Calculated properties

monoclinic ordered Hf0.375Ti0.625Si in Pm, monoclinic, Ga_Si defect (site 4 of 8), sublattice concentration 1/16 by GGA-PBEsol => substitution energy 0.65 eV
Ni2ZrGe2 in P4/nmm, Si substituting for Ge (5-fold site), 1 in 16 by HSE => density of states within about 0.4 eV of the Fermi level 0.366 states/eV per atom
tetragonal MnPt5As in P4/mmm, tetragonal by r²SCAN => density of states within about 0.4 eV of the Fermi level 0.433 states/eV per atom, spin polarisation near the Fermi level 20.45 %, largest spin moment on one atom 4.275 μB, orbital moment of the most magnetic element 0.025 μB
GaS in R-3m, Bi substituting for S, 1 in 26 by LDA (remark: doubtful: it includes the strain energy of another functional's geometry) => substitution energy 2.84 eV
WMo2Se6, neutral Mo-on-Se antisite (next to 2 Mo and 1 W) in a sheet, 27-atom cell by AM05 (remark: doubtful) => electron affinity 3.92 eV
rhombohedral La2FeSnO6 in R-3, rhombohedral, Y_La defect, sublattice concentration 1/6 by BEEF-vdW (remark: not the ground state; doubtful: it includes the strain energy of another functional's geometry) => substitution energy 0.23 eV
Ag in Fm-3m, (311) surface, 4.9 Å film by HISS (remark: doubtful: it includes the strain energy of another functional's geometry) => surface energy 0.94 J/m²; vs experiment: Ag (Fm-3m): mean surface energy 1.14 J/m² (crystal-vapour)
double perovskite La2CoPtO6 (0 1 0) surface, slab thickness = 8.7 Å by r²SCAN => electron affinity 4.52 eV
orthorhombic Ge3C2 (1 1 0) surface in Imm2, orthorhombic, slab thickness = 8.1 Å by r²SCAN => mean distance to the nearest neighbour 2.018 Å, distance between the film's outermost nuclei 8.197 Å, shortest distance between two atoms 1.908 Å
tetragonal Ti3Cu2Ga (1 1 0) surface in P4/mmm, tetragonal, slab thickness = 5.9 Å by LDA => work function 4.05 eV
CmAs, (001) film, about 12 Å thick, with Y for the outermost Cm by HSE => density of states within about 0.2 eV of the Fermi level 0.037 states/eV per atom, spin polarisation near the Fermi level 75.91 %, largest spin moment on one atom 6.811 μB
monoclinic Pd2NiAu3Sn6 (1 0 0) surface in C2/m, monoclinic, slab thickness = 10.8 Å by WC => work function 4.12 eV
Sc2FeAl4Ge2 in I4/mmm, (101) surface, 7.8 Å film by GGA-PBEsol => density of states within about 0.2 eV of the Fermi level 0.619 states/eV per atom
hexagonal ScRe2 in P63/mmc, hexagonal by MACE-MPA-0 (machine-learned potential) => volume 17.5 Å³ per atom; vs experiment: volume 17.23 Å³/atom (diffraction)
tetragonal LaRuGe3 (1 0 0) surface in I4mm, tetragonal, slab thickness = 8.8 Å by HSE => density of states within about 0.2 eV of the Fermi level 0.373 states/eV per atom
orthorhombic MoPd2 (1 0 0) surface in Cmcm, orthorhombic, slab thickness = 8.2 Å by r²SCAN => work function 4.98 eV
Ba3Mn2CoO9 in R3m by MS-B86bl => density of states within about 0.4 eV of the Fermi level 0.241 states/eV per atom, spin polarisation near the Fermi level -74.59 %, largest spin moment on one atom 2.614 μB
hexagonal ordered Hg0.5Zn0.5S0.5Te0.5 in P63mc, hexagonal, Se_Te defect, sublattice concentration 1/8 by GGA-PBEsol => substitution energy -0.37 eV
trigonal CdGa2HfO6 (10-10) surface in P-3m1, trigonal, slab thickness = 5.9 Å by r²SCAN => calculated smallest direct gap 2.142 eV
Ba2Y2Bi2S in I4/mmm, (100) surface, 12.9 Å film by HSE12s => work function 2.61 eV
tetragonal Co4Al3SiGe4 in I-42m, tetragonal by LAK => density of states within about 0.4 eV of the Fermi level 0.593 states/eV per atom
rhombohedral GeSb2S4 in R3m, rhombohedral by HSE06@PBE => calculated gap between filled and empty levels 0.139 eV
tetragonal MoMn2Al (1 1 0) surface in P4/mmm, tetragonal, slab thickness = 8.3 Å by vdW-DF-C09 => density of states within about 0.2 eV of the Fermi level 0.844 states/eV per atom, spin polarisation near the Fermi level -33.16 %, largest spin moment on one atom 1.911 μB
triclinic CuV2O6 (copper metavanadate) in P-1, triclinic, (1 1 0) surface plane, slab thickness = 12.8 Å by HSE => ionization energy 9.15 eV